Simulation summary

PBEsol run on Al3PSb2 (Cm), Sn substituting for Al (next to 2 P and 2 Sb), 1 in 15 finished: unit-cell parameter a = 7.269 Å, cell length b = 12.57 Å, lattice parameter c = 4.272 Å, ⟨d⟩ from the doped site to its 4 NNs = 2.759 Å, relative change in volume per atom = 1.671 %
SevenNet-0 (machine-learned potential) run on tetragonal LiMnAs (P4/nmm, no. 129), neutral carbon interstitial (C_i), 24-atom supercell, elemental reference states finished: formation energy E_f = 0.98 eV
LDA run on hexagonal HgSbTe2 (11-20) (P-6m2, no. 187), 7.7-Å-thick slab (remark: doubtful) finished: average DOS within approximately ±0.2 eV of the Fermi level = 0.459 states/eV per atom
PBEsol run on tetragonal Ti2NbN3 (I4/mmm, no. 139) finished: E_form = -1.70 eV per atom
PBEsol run on hexagonal Y2Sc2Si3 (11-20) (P-6m2, no. 187), 4.7-Å-thick slab finished: ionization energy = 3.50 eV
r²SCAN run on cotunnite-type CaH2 (Pnma) finished: unit-cell parameter a = 5.895 Å, cell length b = 3.558 Å, lattice parameter c = 6.772 Å, crystallographic density D_x = 1.968 g cm⁻³, average distance from each atom to its closest neighbor = 2.290 Å, minimum atomic pair distance r_min = 2.241 Å [observed: a = 5.925, b = 3.581, c = 6.776 Å (diffraction, on the paper's own axes), density 1.9 g/cm³ (298 K)]
rVV10 run on hexagonal WCrS4 (P-6m2, no. 187), neutral missing sulfur atom (v_S) (next to 3 Cr), 24-atom host supercell (remark: doubtful: the moment doesn't fit the electron count, so bands are partly filled on this k-mesh) finished: total magnetic moment per cell = 3.9 μB, largest on-site spin moment = 1.426 μB
r²SCAN run on WMoGeSi3 (Amm2), (010) surface, 9.1 Å film finished: work function = 4.25 eV
HSE06 run on tetragonal lanthanum copper oxyselenide (100) (P4/nmm, no. 129), 8.1-Å-thick slab finished: theoretical band gap = 2.38 eV [observed: bulk LaCuOSe (P4/nmm): band gap 2.8 eV (direct)]
rev-vdW-DF2 run on hexagonal BaAlSi (P-6m2, no. 187), gallium replacing silicon (Ga_Si), doped with 25% gallium finished: average DOS within approximately ±0.4 eV of the Fermi level = 0.535 states/eV per atom
MACE-MPA-0 (machine-learned potential) run on InGaO3 (R3c), Ge substituting for In, 1 in 8 finished: energy of substitution = 0.52 eV
r²SCAN run on orthorhombic MoSeTe (Pmn21, no. 31), isolated sheet, 2-layer (remark: doubtful) finished: CBM depth below vacuum = 4.97 eV
SevenNet-0 (machine-learned potential) run on trigonal Rh3Si2 (P-3m1, no. 164), neutral missing silicon atom (v_Si), (0001) biaxial strain ε = -1%, 30-atom cell, Si-rich limit finished: formation energy E_f = 2.82 eV
HSE06@PBE run on trigonal ordered In0.5Ga0.5Se (P-3m1, no. 164), isolated sheet, 2-layer finished: theoretical band gap = 1.72 eV
WC run on tetragonal lanthanum orthovanadate (100) (I41/amd, no. 141), 3.8-Å-thick slab finished: theoretical band gap = 3.42 eV [observed: bulk LaVO4 (monoclinic monazite, P21/c): band gap 3.5 eV (powder)]
PBEsol run on monoclinic ScCu3In2O6 (010) (C2/m, no. 12), 9.8-Å-thick slab finished: surface energy σ = 0.95 J/m^2